1. NdNaO2 (#166), at 3 GPa: PBEsol magnetic moment 0.75 μB/atom
2. Pd7Fe2 (#189), on the lattice of Fe2Ni7: optPBE-vdW magnetic moment 0.86 μB/atom
3. TbTe (Fm-3m), +1% biaxial strain in the (110) plane: LDA (VWN) magnetic moment 2.78 μB/atom
4. gupeiite (triiron silicide), -1.2% uniaxial strain along [001]: PBEsol magnetic moment 1.17 μB/atom [measured: unstrained Fe3Si (D0_3, Fm-3m): saturation moment per atom 1.27 μB (6.5 K, bulk, prepared at 800 C)]
5. Fe2MgO3 (#71), on the lattice of MgCu2O3: r2SCAN magnetic moment 1.33 μB/atom
6. γ′-Ni3Al (Pm-3m): HSE03 magnetic moment 0.32 μB/atom [measured: saturation moment per atom 0.0563 μB (magnetization measurement)]
7. copper iron tin sulfide (#42): rSCAN magnetic moment 0.00 μB/atom
8. MnSbS2Br (#12), -1% biaxial strain in the (001) plane: r²SCAN+rVV10 magnetic moment 1.00 μB/atom
9. Ni7Mn (#225), at 4 GPa: OFR2 magnetic moment 0.98 μB/atom
10. GaMn6Ge (#123), -2% biaxial strain in the (100) plane: PBEsol magnetic moment 0.18 μB/atom
11. BaFe4InO7 (F-43m): r2SCAN (remark: not the ground state) magnetic moment 1.31 μB/atom
12. InCoCa (#62), on the lattice of CaRhIn: r2SCAN magnetic moment 0.56 μB/atom
13. SnZn2Rh4Fe (#123): HSE06 magnetic moment 0.59 μB/atom
14. Ni6Pt2Fe (#12): HSE06 magnetic moment 1.00 μB/atom
15. Ir3MnO8 (#166): LDA magnetic moment 0.20 μB/atom
16. Au5Mn (#59), -1.2% biaxial strain in the (100) plane: PBEsol magnetic moment 0.71 μB/atom
17. CuLa2N3 (#71): HSE06 magnetic moment 0.05 μB/atom
18. Ni4PdFe (#12): MVS magnetic moment 1.04 μB/atom
19. MoV2Se4Te2 (#156), on the lattice of Ta2MoSe4Te2: rVV10 magnetic moment 0.22 μB/atom
20. L10 FeNi (#123), +1.12% shear strain between [001] and [100]: r2SCAN magnetic moment 1.76 μB/atom [measured: unstrained Fe0.5Ni0.5 (alloy, Fm-3m): saturation moment per atom 1.65 μB (magnetisation)]
21. NiMnSb2O8 (Cmmm): TM magnetic moment 0.42 μB/atom
22. Al5CoMn4 (#123), +1% biaxial strain in the (001) plane, other dimensions held: PBEsol magnetic moment 0.90 μB/atom
23. Rh2CoPtAl4 (R-3m), -1% biaxial strain in the (0001) plane: HSE06 magnetic moment 0.23 μB/atom
24. GaInCr8 (#83), +4.5% shear strain between [110] and [001]: AM05 magnetic moment 0.00 μB/atom